Calculated properties

crystal & space group & theory & mean atomic volume [Å³/atom] & experimental value \\
\hline
PtIrO4 & Cmmm & PBEsol & 10.7 & - \\
Cs₂CdZrSe₄ & Fddd, #70 & r2SCAN & 54.4 & - \\
BaPtCd₂ & Cmcm, #63 & r2SCAN & 26.1 & - \\
LiCu₃Ga₂ & P3̄m1, #164 & r2SCAN & 12.7 & - \\
SrZn2 & P6/mmm & PBEsol & 24.1 & SrZn2 (Imma): volume 24.28 Å³/atom (diffraction) \\
ScIr2BeB & I4mm & r2SCAN & 13.1 & - \\
Na₄ZnPCl₃ & P4/nmm, #129 & r²SCAN+rVV10 & 20.8 & - \\
K₄B₁₀O₁₅(OH)₄ & C2/c, #15 & r2SCAN & 11.0 & volume 11.06 Å³/atom (293 K, diffraction) \\
Hf3CuAu2Al3 & P-62m & r2SCAN & 17.4 & - \\
Cs₂LiAsO₄ & Cmc2₁, #36 & HSE06 & 19.1 & volume 18.69 Å³/atom (diffraction) \\
Mg₄HgIn & Pmmm, #47 & r2SCAN & 21.7 & - \\
LiPH₂ & Fddd, #70 & r²SCAN+rVV10 & 13.7 & - \\
Pa₂AsP & R3̄m, #166 & r2SCAN & 23.1 & - \\
BiCd₂VO₆ & Cmc2₁, #36 & r2SCAN & 14.0 & - \\
AgBe₂InTe₄ & I4̄, #82 & r2SCAN & 27.7 & - \\
Li₂SeCl₆ & P3̄1m, #162 & r²SCAN+rVV10 & 20.6 & - \\